Simulation summary

Within r2SCAN, cubic lead titanate is found to have a volume per atom of 12.2 A^3/atom. As measured, PbTiO3 (P4mm) has a volume of 12.67 Å³/atom (158 K, diffraction).
Within PBE, TiCrCN (space group Cm, #8) (uniaxial [010] strain of +1.2%) is found to have a volume per atom of 9.4 A^3/atom.
Within PET-OMAD-S (machine-learned potential), Ga2NP (space group R3m, #160) is found to have a volume per atom of 15.5 A^3/atom.
Within rev-vdW-DF2, Ge2Ga2Se5 (space group P-3m1, #164) is found to have a volume per atom of 22.1 A^3/atom.
α-cesium chloride was studied in SevenNet-0 (machine-learned potential), where its volume per atom equals 37.3 A^3/atom. Experiment gives CsCl (Pm-3m) a volume of 35.04 Å³/atom (diffraction).
Within PBEsol, Ru2CeSi2 (space group I4/mmm, #139) (-0.5% equibiaxial strain in (001)) is found to have a volume per atom of 16.5 A^3/atom. Experiment gives unstrained Ru2CeSi2 (I4/mmm) a volume of 17.15 Å³/atom (diffraction).
Within rigid-ion Morse (force field), Sr2ZrTiO6 (space group P4mm) (remark: doubtful) is found to have a volume per atom of 13.3 A^3/atom.
Within GFN1-xTB (tight binding), Ge5Si (space group P-3m1, #164) is found to have a volume per atom of 24.0 A^3/atom.
ordered Mg0.5Zn0.5O (space group P3m1, #156) (uniaxial [0001] strain of -1.6%) was studied in PBE, where its volume per atom equals 12.2 A^3/atom.
Within PBE+SOC, ordered In0.5Al0.5Sb (space group P-4m2, #115) (at a pressure of 4 GPa) is found to have a volume per atom of 30.7 A^3/atom.
Ga2AlAs3 (space group Imm2) (-0.8% uniaxial strain along [010]) was studied in PBE, where its volume per atom equals 23.6 A^3/atom.
Sc2YN3 (space group C2/m, #12) (ordered, space group C2/m, 50% unlike pairs) was studied in PET-OMAD-S+D3(BJ) (machine-learned potential), where its volume per atom equals 11.9 A^3/atom.
CuNaTe (space group P4/nmm, #129) was studied in r2SCAN, where its volume per atom equals 22.5 A^3/atom. As measured, CuNaTe (P4/nmm) has a volume of 22.73 Å³/atom (diffraction).
CuNi2Co (space group C2/m, #12) (+1% equibiaxial strain in (001)) was studied in PBEsol, where its volume per atom equals 10.7 A^3/atom.
hafnium nitride (space group P63/mmc, #194) was studied in r2SCAN, where its volume per atom equals 11.5 A^3/atom. Experiment gives HfN (Fm-3m) a volume of 11.53 Å³/atom (diffraction).
alpha-MgCl2 (space group R-3m) (+2.4% biaxial strain in the (0001) plane) was studied in r²SCAN+D4, where its volume per atom equals 22.9 A^3/atom. Measurements on unstrained MgCl2 (R-3m) find a volume of 21.88 Å³/atom (diffraction).